Calculated properties

Compound  Symmetry  Method  Volume per atom [Å³ per atom]  measured
C<sub>3</sub>Ca<sub>3</sub>CoN<sub>3</sub>  P6<sub>3</sub>/m  DFT (r2SCAN)  15.2  -
Cl<sub>3</sub>La<sub>3</sub>Zn  Pm-3m  r²SCAN+rVV10  29.8  -
BiAsO4  P21/c  DFT (r2SCAN)  13.5  volume = 13.35 Å³/atom (diffraction)
CaH<sub>3</sub>Rh  Pm-3m  DFT (PBEsol)  9.4  -
C<sub>6</sub>Mg<sub>2</sub>N<sub>6</sub>Os  Immm  r²SCAN+rVV10  23.4  -
Bi<sub>2</sub>Cs<sub>4</sub>Na  R-3m  r²SCAN+rVV10  49.6  -
CuLaP  P6<sub>3</sub>/mmc  r²SCAN+rVV10  19.8  -
F<sub>6</sub>MgSi  R-3  DFT (r2SCAN)  11.2  -
H<sub>4</sub>RhY  C2/m  DFT (r2SCAN)  9.3  -
FeInO<sub>4</sub>Zn  R3m  DFT (r2SCAN)  11.8  -
AgNbS2  R-3m  r²SCAN+rVV10  18.2  -
SrCuSb  P-6m2  DFT (r2SCAN)  26.4  -
AlReSi  Pnma  DFT (r2SCAN)  13.4  -
LuTl<sub>3</sub>  Pm-3m  DFT (r2SCAN)  25.8  volume = 25.18 Å³/atom (diffraction)
Ca<sub>3</sub>H<sub>2</sub>Sn  Cmcm  DFT (r2SCAN)  21.9  volume = 21.93 Å³/atom (296 K, diffraction)
Ga<sub>2</sub>Ge<sub>2</sub>MgO<sub>8</sub>  P2<sub>1</sub>/c  DFT (r2SCAN)  12.7  -
BaBiBS4  C2/m  DFT (r2SCAN)  25.6  volume = 24.76 Å³/atom (293 K, diffraction)
HSTa  P-3m1  DFT (PBEsol)  13.5  -
Li<sub>2</sub>S<sub>3</sub>Te  P2<sub>1</sub>/c  hybrid DFT (HSE06)  20.6  -
CuTbTe<sub>2</sub>  P3m1  DFT (r2SCAN)  28.2  -
CsCl-type CuLu  -  DFT (r2SCAN)  19.0  -
Cs<sub>4</sub>H<sub>4</sub>Pt  I4/mmm  DFT (r2SCAN)  29.0  -
HSi  P2<sub>1</sub>/m  r²SCAN+rVV10  14.2  HSi (P-3m1): volume = 17.15 Å³/atom (diffraction)
NaTi2N3  Cmc21  r²SCAN+rVV10  13.3  -
NbO<sub>7</sub>Sm<sub>3</sub>  Ama2  DFT (r2SCAN)  14.1  -
CuSbSnZr  P4/nmm  DFT (PBE)  20.6  -
Ba5Mg30P7  P4/mmm  DFT (PBEsol)  23.9  -
Co<sub>6</sub>Ge<sub>6</sub>MgY<sub>4</sub>  Im-3m  DFT (r2SCAN)  16.6  -
AsCs<sub>2</sub>PSi  C2/m  r²SCAN+rVV10  33.5  -
Ag<sub>2</sub>Sr  P6/mmm  r²SCAN+rVV10  25.9  Ag2Sr (Imma): volume = 25.57 Å³/atom (diffraction)
RhSiSr  P2<sub>1</sub>3  DFT (r2SCAN)  22.6  -
Ba<sub>2</sub>Br<sub>8</sub>In<sub>3</sub>K  P1  r²SCAN+rVV10  33.5  -